Task: estimate the vdW-DF3-opt2 result for Cs2PbF6 (P-3m1).
Answer: bulk modulus B$_0$ 26 GPa

Q: What does DFT-LDA give for TaReS3Se (P3m1)?
A: The density of states within about 0.2 eV of the Fermi energy is 0.736 states/eV per atom.

Task: estimate the HSE result for NbP (niobium monophosphide) (Cmcm, #63) (remark: without LO-TO splitting).
Answer: highest Γ-point phonon frequency 430 cm⁻¹
Experiment gives NbP (non-centrosymmetric body-centred tetragonal (NbAs type), I41md) a highest zone-centre phonon of 389.2 cm⁻¹ (single crystal, 300 K, polarized micro-Raman).

Q: What does MACE-MPA-0 (machine-learned potential) give for Zn$_2$SeS (R3m, #160) (remark: without LO-TO splitting)?
A: The highest Γ-point phonon frequency is 230 cm⁻¹.

Task: estimate the r²SCAN result for ilmenite-type SnTiO3 (R-3) (remark: doubtful).
Answer: lattice thermal conductivity at 300 K, averaged over x, y and z 9.177 W m⁻¹ K⁻¹ and average κ$_L$ at 300 K (isotopically pure) 9.272 W m⁻¹ K⁻¹

Task: estimate the HLE17 result for CdSn2O2Br2 (C2/m).
Answer: CBM effective mass 0.52 mₑ

Task: estimate the GGA-PBEsol result for CaTiZnGa (F-43m) (on the lattice of CaScZnGa).
Answer: density of states within about 0.2 eV of the Fermi energy 0.952 states/eV per atom, avg. Fermi velocity v$_F$ 2.252 10⁵ m/s, spin polarisation of the electronic states near the Fermi level 44.50 %, highest spin magnetic moment among all atomic sites 0.872 μ_B, direction-averaged Drude plasma frequency 2.958 eV and orientationally averaged ρλ figure of merit 23.54 10⁻¹⁶ Ω m²

Task: estimate the r²SCAN result for rhombohedral barium metatitanate (R3m, #160) (ε_[11$\bar{2}$0] = +1.5%, uniaxial).
Answer: atomic volume 13.1 Å³/atom
In the lab, unstrained BaTiO3 (R3m) shows a volume of 12.84 Å³/atom (diffraction).

Q: What does MACE-MPA-0+D3(BJ) (machine-learned potential) give for CsRbGeBr$_4$ (I4mm, #107)?
A: The bulk modulus B$_0$ is 16 GPa.

Task: estimate the GGA-PBEsol result for La$_3$GdY$_4$Bi$_4$ (C2/m, #12).
Answer: density of states within about 0.4 eV of the Fermi energy 0.998 states/eV per atom, spin polarisation of the electronic states near the Fermi level -7.47 %, Hill shear modulus 35.28 GPa, isotropic Young's modulus in the Voigt–Reuss–Hill (VRH) scheme 87.99 GPa, largest normal-mode wavenumber at the simulation cell's Brillouin-zone center 141.3 cm⁻¹ and highest spin magnetic moment among all atomic sites 7.237 μ_B

Task: estimate the PET-OMat-S (machine-learned potential) result for Pd2CdCu3 (P4/mmm).
Answer: atomic volume 14.4 Å³/atom

Q: What does PET-OMAD-S+D3(BJ) (machine-learned potential) give for GaBAs$_2$ (P$\bar{4}$m2, #115)?
A: The lattice thermal conductivity at 300 K, averaged over x, y and z is 54.52 W m⁻¹ K⁻¹, the κ$_L$ perpendicular to c at 300 K is 60.06 W m⁻¹ K⁻¹, the lattice contribution to the c-axis thermal conductivity at 300 K is 43.44 W m⁻¹ K⁻¹ and the average κ$_L$ at 300 K (isotopically pure) is 56.96 W m⁻¹ K⁻¹.

Task: estimate the MACE-MPA-0 (machine-learned potential) result for TlIn3Br4 (Cmmm).
Answer: bulk modulus B$_0$ 20 GPa

Q: What does r²SCAN+D3(BJ) give for Sc₄SSeTe₄ (Pm)?
A: The lowest ω$_{opt}$(Γ) (< 0 if imaginary) is 61.23 cm⁻¹.

Q: What does GGA-PBEsol give for Sr$_2$NiCuP$_2$ (P$\bar{6}$m2, #187) (remark: without LO-TO splitting)?
A: The highest Γ-point phonon frequency is 311 cm⁻¹.

Task: estimate the r²SCAN result for Co$_3$PtN (Pm$\bar{3}$m, #221) (+2% biaxial strain parallel to (001), zero out-of-plane strain) (remark: without LO-TO splitting).
Answer: highest Γ-point phonon frequency 612 cm⁻¹

Task: estimate the DFT-LDA result for TiSeTe (P$\bar{3}$m1, #164) (in the HfSeTe lattice) (remark: doubtful).
Answer: density of states within about 0.2 eV of the Fermi energy 0.525 states/eV per atom

Task: estimate the r²SCAN+D3(BJ)-ATM result for Sr2Ca2AsS2Cl (Imm2).
Answer: hole effective mass (harmonic mean over directions) 0.491 mₑ

Q: What does r²SCAN+D3(BJ) give for V2ZrS5Te (P3m1)?
A: The net magnetic moment μ is 0.22 Bohr magnetons per atom.

Q: What does AM05 give for Hf$_3$CuZn$_2$ (P4/mmm, #123)?
A: The density of states within about 0.2 eV of the Fermi energy is 0.862 states/eV per atom.

Q: What does r²SCAN give for SrNiAuCd (R3m, #160) (+1.5% (11$\bar{2}$0) biaxial strain) (remark: without LO-TO splitting)?
A: The highest Γ-point phonon frequency is 194 cm⁻¹.

Task: estimate the vdW-DF3-opt2 result for Ba$_3$SeTe$_2$ (Immm, #71) (remark: without LO-TO splitting).
Answer: highest Γ-point phonon frequency 115 cm⁻¹

Task: estimate the HSE result for Ti7Ge (Pm-3).
Answer: lowest ω$_{opt}$(Γ) (< 0 if imaginary) 111.9 cm⁻¹

Q: What does PET-MAD-S 1.6 (machine-learned potential) give for HfTaTi$_2$N$_4$ (Pmm2, #25)?
A: The atomic volume is 10.2 Å³/atom.